Calculated properties

- EuGeSb2 (space group P3m1, trigonal), cell parameters taken from EuSiSb2: PBEsol average v_F 2.705 10⁵ m/s, maximum local spin moment 6.697 μB
- titanium iridium nickel silicide Ti2IrNiSi2 (space group Pmn21, orthorhombic), (100) in-plane biaxial strain of -1.5%: r2SCAN average volume per atom 13.6 Å3/atom
- MgZn2O3 (space group P63mc): rigid-ion Morse (force field) average volume per atom 11.8 Å3/atom
- titanium orthosilicate (TiSiO4) (space group P-3m1, trigonal): PBE (remark: doubtful) ΔH_f -2.78 eV atom⁻¹
- ordered RuSn0.5Si0.5 (space group P-6m2, hexagonal), cell parameters taken from Fe2SnSi: PBEsol average nearest-neighbor distance 2.479 Å, average Ru-site bond length (10 nearest neighbors) 2.507 Å
- ordered HgS0.5Se0.5 (space group Cm, monoclinic): PET-MAD-S 1.6 (machine-learned potential) (remark: without LO-TO splitting) highest-frequency Γ mode without LO–TO splitting 255 cm^-1
- NaBaHfBiO6 (space group F-43m, cubic): PBE ΔH_f -2.20 eV atom⁻¹
- α-nickel sulphide, (0001) in-plane biaxial strain of +2%: LDA (remark: doubtful) average in-plane stress (tensile positive) 5.344 GPa
- cubic cadmium difluoride, (111) in-plane biaxial strain of +0.8%: PBE (remark: without LO-TO splitting) highest-frequency Γ mode without LO–TO splitting 285 cm^-1; vs measured: unstrained CdF2 (Fm-3m): highest zone-centre phonon = 315 cm⁻¹ (300 K, Raman scattering)
- Mg5S4Te (space group I-4m2): PBEsol average volume per atom 24.4 Å3/atom
- yttrium aluminum nitride Y3AlN4 (space group R-3m, rhombohedral): PBEsol (remark: without LO-TO splitting) highest-frequency Γ mode without LO–TO splitting 615 cm^-1
- HfSSe (space group P3m1), +0.75% uniaxial strain along [1-100]: GW (G₀W₀@PBE) calculated E_g^dir 2.410 eV
- zinc gallium aluminum oxide Zn2GaAl3O8 (space group Cm, monoclinic), uniaxial strain ∥ [001]: -3%, transverse dimensions constant: vdW-DF-C09 (remark: doubtful) directionally averaged hole effective mass (harmonic mean) 1.547 m_e
- MnSbS2Br (space group C2/m, monoclinic), ferromagnetic order: HSE06 calculated band gap 1.94 eV
- ordered Sn0.75Ge0.25O2 (space group Immm, orthorhombic): vdW-DF-C09 directionally averaged hole effective mass (harmonic mean) 1.385 m_e
- nickel rhodium fluoride NiRhF5 (space group Cmcm, orthorhombic): r2SCAN maximum local spin moment 1.770 μB
- lutetium strontium vanadium oxide LuSr2VO6 (space group P4/mmm, tetragonal): PBE density of states within about 0.2 eV of the Fermi energy 0.177 states/eV per atom
- TaPtS4, sheet, +3% biaxial strain in its plane: PET-MAD-S 1.6 (machine-learned potential) wavenumber of the lowest-lying optical phonon at the Brillouin zone centre (negative if imaginary) -57.64 cm^-1
- Rb3Fe2CoF9 (space group P4/mmm): r2SCAN magnetic moment 0.35 μB per atom
- ordered In0.75Ga0.25Se (space group Cm, monoclinic), +2.4% [010] uniaxial strain: RPBE calculated band gap 0.26 eV
- Na2CuCl3 (space group P-3m1): optB88-vdW (remark: without LO-TO splitting) highest-frequency Γ mode without LO–TO splitting 255 cm^-1
- As3N5 (space group Imm2, orthorhombic): PET-OMat-S (machine-learned potential) wavenumber of the lowest-lying optical phonon at the Brillouin zone centre (negative if imaginary) 134.7 cm^-1
- SrPbSiGeO6 (space group Pmmm), +1.5% biaxial strain in the (001) plane: PET-OMAD-S (machine-learned potential) average volume per atom 10.8 Å3/atom
- WMoO6, sheet: PBE (remark: doubtful) electron affinity 6.77 eV
- rubidium sodium sulfide RbNaS (space group P4/nmm, tetragonal): PET-MAD-S 1.6 (machine-learned potential) average volume per atom 27.6 Å3/atom; vs measured: volume = 27.78 Å³/atom (diffraction)
- Nb (space group Im-3m): r2SCAN K_0 172 GPa; vs measured: bulk modulus = 170 GPa (polycrystal, 293 K)
- Cd3Zn2S3Se2 (space group Cm), +0.75% uniaxial strain along [001]: PBEsol average volume per atom 23.7 Å3/atom
- LiGaO2 (space group P63/mmc): revPBE+SOC calculated E_g^dir 3.265 eV; vs measured: LiGaO2 (orthorhombic, Pna21): band gap = 5.6 eV
- boron monoarsenide (BAs) (space group P-6m2, hexagonal): LDA average volume per atom 17.7 Å3/atom; vs measured: BAs (F-43m): volume = 13.63 Å³/atom (diffraction)
- ordered InP0.2As0.8 (space group I-4m2, tetragonal), +3% [110] uniaxial strain: PBEsol average volume per atom 27.9 Å3/atom
- ordered Si0.5Ge0.5 (space group P63mc, hexagonal), (0001) in-plane biaxial strain of -3%: GFN1-xTB (tight binding) calculated band gap 0.00 eV; vs measured: Si0.5Ge0.5 (alloy, amorphous): optical gap = 1.45 eV (film, hydrogenated a-Si,Ge:H, about 50 at.% Ge, glow discharge, Tauc plot)
- Zn2CdGa2GeO8 (space group Cm): PBE smallest first-neighbour distance of gallium 1.866 Å, first-shell Ga bond distance (max.) 2.085 Å